DFT results

| Crystal | Symmetry | System | Functional | Remark | V/N [Å³/atom] | expt. |
|---|---|---|---|---|---|---|
| Ni3In | P63/mmc | +4.5% biaxial strain in the (11-20) plane | N12 | doubtful | 13.2 | - |
| PbGe$_2$Te$_3$ | Cm | - | DFT-PBEsol | - | 28.8 | - |
| chalcopyrite AgAlS2 | I-42d | +2.4% biaxial strain in the (110) plane | DFT-PBEsol | - | 21.2 | unstrained AgAlS2 (I-42d): volume = 20.80 Å³/atom (diffraction) |
| CdAlGaSe3Te | P1 | +3% biaxial strain in the (100) plane | DFT (r2SCAN) | - | 28.9 | - |
| NiAgIn4 | P4/mmm | - | HISS | - | 21.5 | - |
| Ti2ZnAl3 | R-3m | - | DFT (r2SCAN) | - | 15.4 | - |
| Ta$_2$C | P$\bar{3}$1m | - | hybrid DFT (HSE06) | - | 13.7 | Ta2C (P-3m1): volume = 13.77 Å³/atom (293 K, diffraction) |
| Ni$_7$Mn | Fm$\bar{3}$m | under biaxial strain of -1.5% in the (001) plane | MACE-MPA-0 (machine-learned potential) | - | 11.0 | - |
| Ni2Cu2Al | I4/mmm | - | PET-OMat-S (machine-learned potential) | - | 11.6 | - |
| PdPtMg$_2$ | I4/mmm | - | SCAN+rVV10 | - | 15.0 | - |
| In$_4$Pt$_5$Pd$_3$ | P$\bar{1}$ | - | SevenNet-0 (machine-learned potential) | - | 17.2 | - |
| CoNiS$_2$ | P$\bar{4}$m2 | +0.5% uniaxial strain parallel to [100] | rVV10 | - | 16.7 | - |
| TiCrAs$_2$ | P$\bar{3}$m1 | - | optPBE-vdW | - | 17.2 | - |
| MgPd5 | Cmmm | at 3 GPa | PET-OMat-S (machine-learned potential) | - | 15.2 | - |
| In$_2$Al$_2$P$_3$As | P3m1 | - | MACE-MPA-0 (machine-learned potential) | - | 24.2 | - |
| SrAg2Se2 | P-3m1 | - | SCAN | - | 24.7 | - |